Simulation summary

MoAs in P6<sub>3</sub>/mmc, #194 by HSE12s+SOC → DOS within ~0.4 eV of E<sub>F</sub> 0.348 states/eV per atom
NiPt in P2/m, +3% uniaxial strain along [001], other dimensions held by PBEsol → DOS within ~0.4 eV of E<sub>F</sub> 1.506 states/eV per atom, spin polarisation of the electronic states near the Fermi level -43.43 %, maximum site-projected spin moment 0.773 μ_B, strain energy 13.03 meV/atom, uniaxial stress (tension positive) 10.26 GPa; vs measured: unstrained Ni0.5Pt0.5 (alloy, Fm-3m): ordered moment = 0.28 μB (for Ni, magnetic diffuse neutron scattering)
Fe<sub>4</sub>UB in P6/mmm, #191 by LDA (remark: doubtful) → DOS within ~0.4 eV of E<sub>F</sub> 1.453 states/eV per atom, spin polarisation of the electronic states near the Fermi level -16.89 %, maximum site-projected spin moment 1.152 μ_B
Al<sub>2</sub>W<sub>3</sub>Ti<sub>3</sub>C<sub>4</sub> in P3m1, #156, uniaxially strained by -1.6% along [0001] by LDA → DOS within ~0.4 eV of E<sub>F</sub> 0.363 states/eV per atom, strain energy 3.076 meV/atom, uniaxial stress (tension positive) -5.216 GPa
Pt<sub>2</sub>VMoS<sub>8</sub> in P2, #3 by rev-vdW-DF2 → DOS within ~0.4 eV of E<sub>F</sub> 0.381 states/eV per atom, spin polarisation of the electronic states near the Fermi level -11.96 %, maximum site-projected spin moment 0.495 μ_B
Ag<sub>3</sub>Pb<sub>2</sub>BaO<sub>6</sub> in C2/m, #12 by optB88-vdW → DOS within ~0.4 eV of E<sub>F</sub> 0.295 states/eV per atom
AuMnZr<sub>6</sub> in Cmmm, #65 by WC → DOS within ~0.4 eV of E<sub>F</sub> 1.083 states/eV per atom
PtSn<sub>2</sub>TaS<sub>8</sub> in P2/m, #10 by LDA (remark: doubtful: the average over energy may be far from the value at the Fermi level itself, and can even change the other way) → DOS within ~0.4 eV of E<sub>F</sub> 0.237 states/eV per atom
VTi<sub>5</sub>C<sub>6</sub> in C2/m, #12 by PBEsol → DOS within ~0.4 eV of E<sub>F</sub> 0.259 states/eV per atom
TiNbC in P-3m1, P-3m1 order with 12% unlike pairs by SOGGA11 → DOS within ~0.4 eV of E<sub>F</sub> 0.783 states/eV per atom
AgCr4MnSe8 in F-43m, -2.4% biaxial strain in the (001) plane, other dimensions held by v2-sregTM → DOS within ~0.4 eV of E<sub>F</sub> 0.233 states/eV per atom, spin polarisation of the electronic states near the Fermi level 90.58 %, maximum site-projected spin moment 4.015 μ_B
CrWB8 in Pmn21 by HSE06 → DOS within ~0.4 eV of E<sub>F</sub> 0.083 states/eV per atom
VWTa<sub>2</sub>S<sub>8</sub> in Imm2, #44, pressurized to 1 GPa by LDA → DOS within ~0.4 eV of E<sub>F</sub> 0.562 states/eV per atom
ZnIr<sub>2</sub>YLa in Pmmn, #59, pressurized to 6 GPa by BEEF-vdW → DOS within ~0.4 eV of E<sub>F</sub> 0.576 states/eV per atom
Hf2ZrScNb4 in Cm by PBEsol → DOS within ~0.4 eV of E<sub>F</sub> 1.397 states/eV per atom, total energy with respect to the Cmm2 configuration with 0% unlike-atom pairs 4.296 meV/atom
Zr<sub>3</sub>S<sub>2</sub>Se<sub>2</sub>Te<sub>2</sub> in P3m1, #156, P3m1 site ordering, fraction of unlike pairs = 33% by r²SCAN+D3(BJ) → DOS within ~0.4 eV of E<sub>F</sub> 0.238 states/eV per atom